{"formula": "Th-Pd-Au compound Th6Pd5Au3", "sg": "R3", "xc": "DFT-r2SCAN", "net spin moment [μB/atom]": 0.00}
{"formula": "PbS (lead monosulfide)", "sg": "Pnma", "expt.": "PbS (rocksalt, Fm-3m): smallest direct gap 0.41 eV (300 K, direct)", "xc": "DFT-HSE06", "calculated smallest valence-to-conduction band separation at the same k-point [eV]": 1.75}
{"formula": "L12 yttrium trialuminide", "xc": "DFT-r2SCAN", "λ_ep⟨(ħω)²⟩ with the r²SCAN functional [meV²]": 177, "ω_ln [meV]": 24.1}
{"formula": "HgGa2Se4 (mercury selenogallate)", "sg": "C2/m", "xc": "HSE06+D3", "net spin moment [μB/atom]": 0.00}
{"formula": "ZrNCl (zirconium chloronitride)", "sg": "P4/nmm", "expt.": "ZrNCl (R-3m): volume 17.29 Å³/atom (diffraction)", "xc": "r2SCAN+D4", "mean atomic volume [Å³ per atom]": 17.2}
{"formula": "Sr2RuH6 (strontium ruthenium hydride)", "sg": "Fm-3m", "xc": "DFT-r2SCAN", "ε_elec from r2SCAN": 4.03}
{"formula": "defect chalcopyrite CdAl2Te4", "sg": "I-4", "xc": "HSE06, on the structure from r2SCAN+rVV10", "optical dielectric constant ε_∞ calculated with HSE06": 6.97}
{"formula": "InGaSe2 (indium gallium selenide)", "sg": "R3m", "xc": "r2SCAN+rVV10", "E_exf per unit area [meV/Å²]": 15.1}
{"formula": "LiCdInS2 (lithium cadmium indium sulfide)", "sg": "P3m1", "xc": "DFT-r2SCAN", "calculated smallest valence-to-conduction band separation at the same k-point [eV]": 1.96}
{"formula": "LiTh2Ru3", "sg": "R-3m", "xc": "DFT-r2SCAN", "crystal density [g/cm^3]": 11.65, "decomposition energy ΔE_d (compound minus competing phases) [meV/atom]": 177, "atomization energy per atom [eV atom⁻¹]": 5.58, "DOS at the Fermi level [per eV per atom]": 0.70}
{"formula": "Th3C2Te", "sg": "P-3m1", "xc": "DFT-PBEsol", "formation energy per atom [eV atom⁻¹]": -0.66}
{"formula": "NiPtTe2", "sg": "R3m", "xc": "r2SCAN+rVV10", "mean atomic volume [Å³ per atom]": 21.4}
{"formula": "Li10PbSi2O10", "sg": "C2/m", "xc": "DFT-r2SCAN", "calculated band gap E_g [eV]": 3.43}
{"formula": "CaTi(BO3)2", "sg": "R-3", "xc": "DFT-r2SCAN", "formation energy per atom [eV atom⁻¹]": -3.04}
{"formula": "Cu3TiS4 (copper titanium sulfide)", "sg": "P-43m", "xc": "r2SCAN+rVV10", "crystal density [g/cm^3]": 3.88, "atomization energy per atom [eV atom⁻¹]": 4.43, "DOS at the Fermi level [per eV per atom]": 0.862}
{"formula": "CeCo6Ni6B6 (cerium cobalt nickel boride)", "sg": "R-3m", "xc": "DFT-r2SCAN", "modulus of elasticity in shear [GPa]": 119.5, "Young's modulus (Y) [GPa]": 301}